compound, space group, case, method, cell volume per atom [Å^3/atom], expt.
KYTiS4, Pmma, -, r2SCAN+rVV10, 26.4, -
Ni2O3, Pbcn, -, r2SCAN+U, 8.8, -
NaV2O4, Cmcm, ISPIN = 1, r²SCAN, 9.6, "NaV2O4 (C2/c): volume 11.58 Å³/atom (293 K, diffraction)"
MnTiO3-II, -, -, r2SCAN+U, 10.8, MnTiO3 (R-3): volume 10.89 Å³/atom (diffraction)
Tl2Cd2Te3, P41212, -, r²SCAN, 34.8, -
Au2CrF7, C2/m, -, r2SCAN+U, 16.3, -
KRh2B2, Fddd, -, r²SCAN, 15.0, -
Lu2TeO6, P42/mnm, -, HSE06, 13.1, -
CaCo2O4, I-4, -, GGA-PBE, 12.9, -
BaVS3, Cmmm, -, GGA-PBE, 21.7, BaVS3 (P63/mmc): volume 21.97 Å³/atom (diffraction)
Mg3PtO5, C2/m, -, r²SCAN, 10.7, -
Sr2BC3N3, Pm, -, r²SCAN, 17.3, -
Sr3La2Sb3, P63/mcm, -, GGA-PBE, 35.3, -
K2PdBr4, P4/mmm, -, r2SCAN+rVV10, 32.5, volume 33.79 Å³/atom (diffraction)
Ba2AcNbO6, Fm-3m, -, GGA-PBEsol, 16.9, -
CsSrI2Cl, Pnma, -, r2SCAN+rVV10, 43.7, -